{"formula": "Ba₄Fe₆WO₁₆", "sg": "C2, #5", "xc": "PBE+U", "largest spin moment on one atom [μB]": 4.190}
{"formula": "ordered Ta₀.₅Nb₀.₅O₂", "sg": "Cmmm, #65", "xc": "PBEsol", "lowest optical phonon at the zone centre (negative if imaginary) [cm⁻¹]": 103.1}
{"formula": "MgZnSn₂O₆", "sg": "R3, #146", "case": "(0001) plane strained biaxially by +2.4%, remaining dimensions unchanged", "xc": "PBE+D3(BJ)", "remark": "doubtful: the cell isn't fully relaxed", "energy relative to the unstrained cell [meV/atom]": 15.43, "mean in-plane stress, positive in tension [GPa]": 8.407}
{"formula": "NbO₂", "sg": "R3̄m, #166", "xc": "PBE+D3(BJ)", "computed band gap [eV]": 0.00, "measured": "NbO2 (I41/a): band gap 0.88 eV"}
{"formula": "WMoSeTe₃", "sg": "P3m1, #156", "case": "(0001) plane strained biaxially by +2.4%, remaining dimensions unchanged", "xc": "PBE0@PBE", "computed smallest direct gap [eV]": 1.679}
{"formula": "ZrMoN₂", "sg": "P3̄m1, #164", "case": "uniaxially strained by +2% along [0001], zero transverse strain", "xc": "PBE", "density of states within about 0.2 eV of the Fermi level [states/eV per atom]": 0.301}
{"formula": "h-BN", "sg": "P6₃/mmc, #194", "case": "ε_[112̄0] = -2%, uniaxial", "xc": "rev-vdW-DF2", "volume [Å³ per atom]": 8.8, "measured": "unstrained BN (P63/mmc): volume 9.04 Å³/atom (diffraction)"}
{"formula": "PtNi₃Ge₂Si₂", "sg": "Pm, #6", "xc": "PET-OMat-S (machine-learned potential)", "shear modulus (Hill average) [GPa]": 58.16, "Young's modulus (Hill average) [GPa]": 154.4, "Poisson's ratio (Hill average)": 0.327, "longitudinal speed of sound in a polycrystal [km/s]": 5.112, "transverse speed of sound in a polycrystal [km/s]": 2.592, "elastic Debye temperature [K]": 361.2}
{"formula": "CdHgSSe", "sg": "R3m", "xc": "PBEsol", "lattice constant a [Å]": 4.237, "lattice constant c [Å]": 20.72, "density [g/cm³]": 6.557, "mean distance to the nearest neighbour [Å]": 2.561, "shortest distance from S to its first shell of neighbours [Å]": 2.527, "longest distance from S to its first shell of neighbours [Å]": 2.571}
{"formula": "VPt₃Se₈", "sg": "P2/m, #10", "xc": "PBE+D3(BJ)", "net moment [μB per atom]": 0.13}
{"formula": "ordered Ge₀.₂₅Si₀.₇₅C", "sg": "P3m1, #156", "case": "under 10 GPa", "xc": "revPBE", "mean electron mass [electron masses]": 0.48}
{"formula": "Heusler Co₂MnSi", "xc": "LDA", "mean Fermi velocity [10⁵ m/s]": 3.960, "largest spin moment on one atom [μB]": 2.841, "measured": "ordered moment 3.6 μB (L21, for Mn)"}
{"formula": "YScIn₂N₄", "sg": "Cm, #8", "xc": "HSE06", "computed band gap [eV]": 2.14}
{"formula": "TiRuBi", "sg": "P6̄2m, #189", "case": "under 2 GPa", "xc": "PBEsol", "density of states within about 0.2 eV of the Fermi level [states/eV per atom]": 0.886}
{"formula": "TiSiO₄", "sg": "Cmmm, #65", "xc": "PBE", "remark": "without LO-TO splitting", "top optical phonon [cm⁻¹]": 829}
{"formula": "CsLaZr₂O₆", "sg": "Amm2, #38", "xc": "PBE", "hole mass (harmonic mean over directions) [m_e]": 1.443}
{"formula": "LuRe₂SiC", "sg": "Cmcm, #63", "xc": "r²SCAN+rVV10", "density of states within about 0.2 eV of the Fermi level [states/eV per atom]": 0.414}
{"formula": "Mo₃ReS₈", "sg": "P6̄m2, #187", "case": "under 1 GPa", "xc": "optB88-vdW", "density of states within about 0.4 eV of the Fermi level [states/eV per atom]": 0.253}
{"formula": "PtAu", "sg": "R3̄m, #166", "xc": "RPBE", "volume [Å³ per atom]": 17.2}
{"formula": "PbV₂O₆", "sg": "C2/m, #12", "case": "(001) biaxial strain, ε = +1.5%", "xc": "LDA", "computed smallest direct gap [eV]": 2.073, "measured": "unstrained PbV2O6 (Pnma): band gap 2.6 eV"}
{"formula": "InGa3O6", "sg": "R3", "case": "+2.4% biaxial strain in the (0001) plane", "xc": "GFN1-xTB (tight binding)", "volume [Å³ per atom]": 11.4}
{"formula": "CdSc₂O₄", "sg": "Fd3̄m, #227", "xc": "PBE", "remark": "doubtful", "hole mass (harmonic mean over directions) [m_e]": 0.902}
{"formula": "ZrNBr", "case": "2D slab, under an in-plane biaxial strain of +2%", "xc": "TPSS", "ionization potential [eV]": 6.39}
{"formula": "NbWS₃Se", "sg": "P3m1, #156", "xc": "LDA", "density of states within about 0.2 eV of the Fermi level [states/eV per atom]": 0.446}
{"formula": "MgCdCu₂O₄", "sg": "Pm, #6", "case": "[010]–[100] shear strain: +1.2%", "xc": "PBEsol", "net moment [μB per atom]": 0.14}
{"formula": "IrRuCl₆", "case": "2D slab, uniaxial strain of -1% parallel to the shortest primitive vector", "xc": "SevenNet-0 (machine-learned potential)", "energy relative to the unstrained cell [meV/atom]": 0.283, "uniaxial stress, positive in tension [N/m]": -0.226}
{"formula": "TiWO₅", "sg": "I4mm, #107", "xc": "PBE", "energy of formation [eV per atom]": -2.42}
{"formula": "Ge2SSe", "sg": "P21/m", "case": "+2.4% biaxial strain in the (001) plane", "xc": "GW (G₀W₀@PBE)", "computed band gap [eV]": 1.47, "measured": "unstrained Ge2SSe (alloy, Pnma): band gap 1.38 eV (polarised absorption and photoreflectance)"}
{"formula": "IrMn", "sg": "P4/mmm, #123", "case": "(001) biaxial strain, ε = -2.4%", "xc": "LDA", "volume [Å³ per atom]": 11.9, "measured": "unstrained IrMn (P4/mmm): volume 13.53 Å³/atom (diffraction)"}
{"formula": "rhombohedral LiNbO₃", "sg": "R3c, #161", "xc": "PW91", "computed band gap [eV]": 3.50, "measured": "band gap 4.19 eV (ultraviolet reflectivity)"}
{"formula": "InAlN2", "sg": "P3m1", "case": "-2% biaxial strain in the (0001) plane", "xc": "HSEsol", "computed band gap [eV]": 1.82, "measured": "Al0.5In0.5N (alloy, wurtzite, P63mc): optical gap 2.56 eV (film, sputtered on sapphire, degenerate n-type 10^20-10^21 cm-3, Burstein-Moss shifted)"}
{"formula": "ZnCdBi₄O₁₂", "sg": "Pm, #6", "case": "(100) biaxial strain, ε = +1.6%", "xc": "PBE", "volume [Å³ per atom]": 14.8}